Simulation summary

crystal	space group	theory	remark	result	measured
monoclinic WS$_{4}$	Cm, monoclinic	r²SCAN+rVV10	-	V/N 20.7 Å3/atom	-
orthorhombic VO$_{2}$F	Pna2$_{1}$, orthorhombic	r²SCAN+rVV10	-	lowest optic-mode frequency ω$_{opt}$,min 84 1/cm; highest zone-centre phonon wavenumber with the longitudinal-optical (LO) correction 1059 1/cm	-
Mo2Se3S	P3m1	r²SCAN+rVV10	without LO-TO splitting	top zone-centre optical mode 437 1/cm	-
orthorhombic Na$_{3}$Sm$_{2}$B$_{3}$O$_{9}$	Ama2, orthorhombic	DFT (r2SCAN)	-	low-frequency dielectric constant 13.6	-
hexagonal ordered Ba$_{0.5}$Sr$_{0.5}$Cu	P6$_{3}$mc, hexagonal	DFT (r2SCAN)	-	V/N 33.4 Å3/atom	-
cubic OsV$_{2}$Li	F$\bar{4}$3m, cubic	DFT (r2SCAN)	-	enthalpy of formation 0.07 eV atom⁻¹	-
rhombohedral TiBaF$_{6}$	R$\bar{3}$m, rhombohedral	DFT (r2SCAN)	-	ε$_{∞}$ 2.53; frequency of the softest optical mode at the Brillouin-zone center -38 1/cm; highest zone-centre phonon wavenumber with the longitudinal-optical (LO) correction 686 1/cm	-
trigonal Li$_{2}$Ge	P$\bar{3}$m1, trigonal	DFT-PBEsol	-	V/N 14.7 Å3/atom	-
rhombohedral BN	R$\bar{3}$m, rhombohedral	derived from HSE06 and from the Bethe-Salpeter equation (on r²SCAN's bands)	-	lowest singlet exciton energy (minimum HSE06 direct gap minus exciton binding energy) 4.68 eV	-
orthorhombic AlY$_{2}$Si$_{2}$	Immm, orthorhombic	PBE, from the Fermi surface	-	average Drude plasma frequency 3.95 eV	-
rhombohedral Ta$_{3}$Pb$_{2}$S$_{6}$	R3m, rhombohedral	r²SCAN, from the Fermi surface	-	average Drude plasma frequency 4.14 eV	-
hexagonal CuCaSb	P6$_{3}$/mmc, hexagonal	hybrid DFT (HSE06)	-	calculated bandgap 0.31 eV	-
tetragonal AuPt$_{3}$Li$_{4}$H$_{4}$	P4/mmm, tetragonal	DFT (r2SCAN)	-	300 K resistivity of 8-nm-wide square nanowires calculated with the r²SCAN functional 4.9 uOhm cm	-
orthorhombic Li$_{2}$GeI$_{4}$	Fmm2, orthorhombic	hybrid DFT (HSE06)	-	calculated min. direct gap 1.96 eV; calculated band gap with SOC 1.84 eV	-
orthorhombic SnBaH	Cmcm, orthorhombic	DFT (r2SCAN)	-	enthalpy of formation -0.63 eV atom⁻¹	-
wurtzite ZnTe	P63mc	hybrid DFT (HSE06)	-	calculated min. direct gap 2.18 eV; calculated density 5.51 g/cm^3; energy relative to competing phases 5 meV per atom	ZnTe (P63mc): band gap 2.3 eV (nanostructure, micro-photoluminescence of single nanowires at room temperature); ZnTe (zincblende, F-43m): density 5.636 g/cm³